First-principles data

Compound, Symmetry, Case, Theory, Volume [Å³ per atom], experiment
intermetallic NiCu₂Zn, Fm-3m, -, LAK, 12, NiCu2Zn (P4/mmm): volume = 12.01 Å³/atom (diffraction)
HgTe, Pmmn, -, N12, 39, HgTe (F-43m): volume = 33.50 Å³/atom (diffraction)
tetragonal GeO₂, -, +2% uniaxial strain along [001], PET-OMat-S (machine-learned potential), 10, unstrained GeO2 (P42/mnm): volume = 9.22 Å³/atom (diffraction)
ScSbSe₃, P2₁/m, +1% uniaxial strain along [100], LDA, 25, -
Mo2Ru, I4/mmm, -, PBEsol, 15, -
BaSrPb₂Sb₂O, Imm2, -, HSE06, 31, -
intermetallic ScNi₂Ga₂, I4/mmm, -, SevenNet-0 (machine-learned potential), 15, -
Ni2In-type Mg₂Sn, -, -, PBEsol, 23, Mg2Sn (Fm-3m): volume = 25.73 Å³/atom (diffraction)
ordered Cd₀.₇₅Zn₀.₂₅S, P-4m2, -, r²SCAN, 24, -
BiIn₂LaTe₆ (bismuth indium lanthanum telluride), Cm, -, r2SCAN+D3(BJ), 35, -
ordered InAs₀.₈Sb₀.₂, R3m, -, HSE06, 30, -
intermetallic ScTiCu₄In₂, P4/mmm, -, OFR2, 15, -
Ti₂ZrS₄Se₂, P3m1, -, vdW-DF-cx, 20, -
Au5Al, P-62m, -, PET-OMat-S (machine-learned potential), 17, -
ordered TiSb₀.₅P₀.₅, P6₃/mmc, -, LDA, 17, -
SrCaIr₄Ge₄ (strontium calcium iridium germanide), Cmmm, -, MS-PBEl, 18, -
zinc-blende GaN, F-43m, -1% biaxial strain in the (110) plane, r²SCAN, 11, unstrained GaN (P63mc): volume = 11.52 Å³/atom (diffraction)
Cs₂LiAg₃Cl₄I₂, P1, -, PBEsol, 32, -
alpha-GeTe, R3m, -1% uniaxial strain along [1-100], MACE-MPA-0 (machine-learned potential), 29, unstrained GeTe (Fm-3m): volume = 26.81 Å³/atom (diffraction)
MgGeS₂, R-3m, -, r²SCAN, 19, -
intermetallic TiW₂, I4/mmm, -, r²SCAN, 16, -
Ra3Sr3S2O4, P-1, -, PET-MAD-S 1.6+D3(BJ) (machine-learned potential), 26, -
Ti₂MoPd₃Ge₃ (titanium molybdenum palladium germanide), Amm2, -, PBEsol, 15, -
Y₂ZrAs₃ (yttrium zirconium arsenide), I4/mmm, -, MACE-MPA-0 (machine-learned potential), 23, -